Computed values

## CdIn2Se2Te2 [C2]
PBEsol+D3(BJ) results
calculated band gap: 0.64 eV

## La2MnAlO6 [P4/mmm], at 4 GPa
PBE results
lattice constant a: 5.448 Å
lattice constant c: 3.830 Å
density: 6.655 g/cm³
mean distance to the nearest neighbour: 2.057 Å
mean distance from the Mn site to its 6 nearest neighbours: 1.954 Å

## GeY2S4 [I-4m2]
PBE results
lattice constant a: 5.502 Å
lattice constant c: 11.00 Å
density: 3.778 g/cm³
mean distance to the nearest neighbour: 2.715 Å
shortest distance from S to its first shell of neighbours: 2.707 Å
longest distance from S to its first shell of neighbours: 2.788 Å

## GeSiC2 [P3m1], +3.6% biaxial strain in the (11-20) plane
PBE results
energy relative to the unstrained cell: 41.97 meV/atom
mean in-plane stress, positive in tension: 15.29 GPa

## Si8Ge3C3Sn2 [P3m1]
r²SCAN results
volume: 18.5 Å³ per atom

## SiO2 [P6_322], (0001)-plane biaxial strain: -1.2%
PBEsol results
hole mass (harmonic mean over directions): 1.681 m_e
energy relative to the unstrained cell: 0.972 meV/atom
mean in-plane stress, positive in tension: -0.705 GPa

## BaPbFeBiO6 [F-43m], spin-polarized, FM
r²SCAN results
remark: doubtful: it includes the strain energy of another functional's geometry
formation energy: -1.64 eV per atom

## SnSi3C2Ge2 [Cm]
PBEsol results
shortest distance from C to its first shell of neighbours: 1.872 Å
longest distance from C to its first shell of neighbours: 2.224 Å

## GaN
LDA results
calculated band gap: 2.01 eV
measured: band gap 3.39 eV (bulk)

## Ba3Al2Si2 [Immm], (100)-plane biaxial strain: +3%
WC results
density of states within about 0.2 eV of the Fermi level: 0.500 states/eV per atom

## ErCr2Ga3 [Cmcm]
PBE results
lattice constant a: 9.526 Å
lattice constant b: 8.442 Å
lattice constant c: 5.095 Å

## MgCdSSe [Pmm2], -0.5% uniaxial deformation along [010]
PBEsol results
volume: 25.3 Å³ per atom

## ScAlO3 [R3c], at 5 GPa
PBEsol results
volume: 9.6 Å³ per atom
measured: ScAlO3 (Pnma) at ambient pressure: volume 9.30 Å³/atom (diffraction)

## PbZrO2Se [P4/mmm], at 6 GPa
PBE0 results
calculated smallest direct gap: 2.145 eV

## Cd2SeSO8 [Amm2], -1.6% biaxial strain in the (001) plane
PBE results
electron effective mass: 0.41 electron masses

## Zr3TiO8 [Amm2]
MACE-MPA-0+D3(BJ) (machine-learned potential) results
volume: 11.2 Å³ per atom

## Nd2V2O7 [Fd-3m]
PBEsol results
volume: 11.7 Å³ per atom

## palmierite-type Ba3Nb2O8 [R-3m], +1.5% uniaxial strain along [1-100]
PBE results
energy relative to the unstrained cell: 0.671 meV/atom
uniaxial stress, positive in tension: 0.881 GPa

## α-TiPt
MACE-MPA-0 (machine-learned potential) results
formation energy: -0.93 eV per atom

## Sn2HfGeP4 [Cm]
MACE-MPA-0 (machine-learned potential) results
formation energy: -0.06 eV per atom

## WTaNbMo3 [Cmm2]
PET-OMat-S (machine-learned potential) results
shear modulus (Hill average): 83.79 GPa
Young's modulus (Hill average): 224.6 GPa
Poisson's ratio (Hill average): 0.340
longitudinal speed of sound in a polycrystal: 5.274 km/s
transverse speed of sound in a polycrystal: 2.596 km/s
elastic Debye temperature: 340.2 K

## TlAlH4 [P4/mmm]
PBE results
volume: 12.4 Å³ per atom

## CdHgO2 [P4/mmm], +2.25% uniaxial deformation along [100]
LDA results
density of states within about 0.2 eV of the Fermi level: 0.160 states/eV per atom
mean Fermi velocity: 3.717 10⁵ m/s

## MoSn2 [I4/mmm]
PBE results
elastic Debye temperature: 362.2 K

## CdZn4O5 [I-4m2]
AM05 results
volume: 12.6 Å³ per atom

## Ca2BiNbO6 [P4/mmm]
MS2 results
density of states within about 0.2 eV of the Fermi level: 0.142 states/eV per atom

## Pb2ZrSnO6 [P4mm], in the Pb2TiSnO6 lattice
LDA results
calculated smallest direct gap: 2.699 eV

## V2Nb4C3 [P-3m1]
PW91 results
remark: doubtful: it includes the strain energy of another functional's geometry
formation energy: -0.50 eV per atom

## W3MoO12 [Pmm2], +1.6% biaxial strain parallel to (001), zero out-of-plane strain
PBEsol results
mean in-plane stress, positive in tension: 7.963 GPa

## V2TaNbO8 [Imm2], spins ferromagnetic
PBEsol results
lattice constant a: 6.624 Å
lattice constant b: 6.628 Å
lattice constant c: 5.914 Å
density: 6.443 g/cm³
mean distance to the nearest neighbour: 1.964 Å

## W2AuAl5 [P4/mmm], (001)-plane biaxial strain: +1%
PBE results
energy relative to the unstrained cell: 3.274 meV/atom
mean in-plane stress, positive in tension: 3.349 GPa

## CoFe [Pm-3m]
PBEsol results
lattice constant a: 2.797 Å
density: 8.710 g/cm³
mean distance to the nearest neighbour: 2.422 Å
measured: a = 2.855 Å (CsCl type (B2)), density 8.2 g/cm³ (wairauite)